Computed values

r2SCAN+rVV10 run on Sn2Te3 (R-3m) (remark: doubtful: it relaxed to a cell whose proportions differ from the given one's by over 8%) finished: mean atomic volume = 33 Å³ per atom
r2SCAN run on Ga2BiScO6 (P-3) finished: mean atomic volume = 12 Å³ per atom
BEEF-vdW run on InTe-I, (100) plane strained biaxially by -1.6% finished: mean atomic volume = 35 Å³ per atom; vs measured: unstrained InTe (Fm-3m): volume 29.22 Å³/atom (diffraction)
PET-OMAD-S (machine-learned potential) run on Au3Ag7 (C2/m) finished: mean atomic volume = 17 Å³ per atom
PBEsol run on Sn8Pt3Pd (Pm-3m) finished: mean atomic volume = 22 Å³ per atom
LDA run on Al6MnLa (P4/mmm), spin polarization neglected finished: mean atomic volume = 18 Å³ per atom
r2SCAN run on BiTi2Sc2Sb (I4mm) finished: mean atomic volume = 22 Å³ per atom
r2SCAN+SOC run on In3LaMg4 (P4/mmm) finished: mean atomic volume = 26 Å³ per atom
r2SCAN+SOC run on NiAs-type NbS finished: mean atomic volume = 16 Å³ per atom; vs measured: volume 15.42 Å³/atom (diffraction)
HISS run on FeZrSi (P4/nmm) finished: mean atomic volume = 15 Å³ per atom
MACE-MPA-0 (machine-learned potential) run on ZnCd2O3 (P-3m1) finished: mean atomic volume = 12 Å³ per atom
PBEsol run on Nb2VCr2N5 (P1), ordered, space group P1 (remark: doubtful) finished: mean atomic volume = 9 Å³ per atom
HSE06 run on Zn2PbO3 (Immm) finished: mean atomic volume = 13 Å³ per atom
PET-OMAD-S (machine-learned potential) run on TiNb3CN3 (P3m1), +0.8% biaxial strain in the (0001) plane finished: mean atomic volume = 11 Å³ per atom
MACE-MPA-0 (machine-learned potential) run on Al3Ni3RuTi (Amm2) finished: mean atomic volume = 13 Å³ per atom
LDA run on Au3Cd (I4/mmm), -2% uniaxial strain along [110] finished: mean atomic volume = 17 Å³ per atom; vs measured: unstrained Au3Cd (P4/mmm): volume 17.46 Å³/atom (diffraction)
vdW-DF2 run on orthorhombic perovskite NbKO3, under 10 GPa pressure finished: mean atomic volume = 13 Å³ per atom; vs measured: NbKO3 (Amm2) at ambient pressure: volume 12.94 Å³/atom (diffraction)
PET-OMAD-S (machine-learned potential) run on MoNb2HfAs4 (Pmm2) finished: mean atomic volume = 17 Å³ per atom
MACE-MPA-0 (machine-learned potential) run on ordered Sn0.5Si0.125Ge0.375 (R3m), +1.5% strain applied along the [0001] axis finished: mean atomic volume = 29 Å³ per atom
PBEsol run on ZnAl5Ag12 (P-62m) finished: mean atomic volume = 16 Å³ per atom
BEEF-vdW run on Pb3Rh4HfLa2 (P-4m2) finished: mean atomic volume = 24 Å³ per atom
r2SCAN run on Al2SrO4 (P2_1), (100) plane strained biaxially by -0.5% finished: mean atomic volume = 14 Å³ per atom; vs measured: unstrained Al2SrO4 (P21): volume 13.71 Å³/atom (diffraction)
LDA run on PdInSn4 (P4/mmm) finished: mean atomic volume = 25 Å³ per atom
PBEsol run on CaB4O7 (Cmcm), (001) plane strained biaxially by +1.2% finished: mean atomic volume = 8 Å³ per atom